DFT results

- carbon (C) (Fmmm, No. 69), sheet, 1-layer-thick film: optB88-vdW work function Φ 4.5 eV; vs lab value: C (graphene, P63/mmc): work function = 4.6 eV (monolayer)